DFT results

According to r2SCAN meta-GGA, Cu10 In1 Sn1 (space group C2/m) has a lowest ω_opt(Γ) (< 0 if imaginary) of 44.99 cm⁻¹.
At the r2SCAN meta-GGA level, Ag2 Al1 F6 Na1 (space group R-3) shows a ΔHf of -2.65 eV atom⁻¹.
At the HSE06 hybrid DFT level, Hf1 Rh4 Si1 Zn2 (space group P4/mmm) shows a V/N of 13.9 Å³ per atom.
At the WC level, alpha-Ti shows a DOS near EF (about ±0.2 eV) of 1.124 states/eV per atom, an average vF of 2.717 10⁵ m/s, a direction-averaged Drude plasma frequency of 3.940 eV, an in-plane Drude plasma frequency of 3.913 eV, a ħω_p,c of 3.992 eV and a bulk resistivity × MFP, directional mean of 11.48 10⁻¹⁶ Ω m². Experimentally, it has a plasma energy of 2.52 eV (Drude fit by eye to infrared optical constants).
According to HSE06 hybrid DFT, Ni1 Rh1 Y2 (space group P4/mmm) (remark: doubtful) has a DOS near EF (about ±0.2 eV) of 0.394 states/eV per atom.
According to r2SCAN meta-GGA, Cu2 Na1 (space group Fd-3m) has a V/N of 15.2 Å³ per atom.
At the r2SCAN meta-GGA level, Ag1 Cu1 S1 Si1 Te3 Zn1 (space group P1) (biaxially strained by +0.8% in the (001) plane) (remark: without LO-TO splitting) shows a maximum zone-center phonon frequency (no LO-TO splitting) of 422 cm⁻¹.
According to r2SCAN meta-GGA, Cd1 K1 Li1 Se2 (space group P3m1) (using the KLiCdS2 cell parameters) has an average nearest-neighbor distance of 2.668 Å and a mean distance d_avg of the 4 nearest atoms from the Se site of 2.613 Å.
At the SCAN+rVV10 level, TaPtSe3Te (space group Cm) shows a V/N of 23.6 Å³ per atom.
At the WC level, LiAg2Si (space group Fm-3m) shows a DOS near EF (about ±0.2 eV) of 0.243 states/eV per atom and an average vF of 10.90 10⁵ m/s.
At the GFN1-xTB (tight binding) level, Mo2 Pt2 Se7 Te1 (space group P3m1) shows a DOS near EF (about ±0.4 eV) of 0.743 states/eV per atom.
At the PET-OMAD-S (machine-learned potential) level, MgCd2ZnSSe3 (space group Pm) shows a B0 of 53 GPa.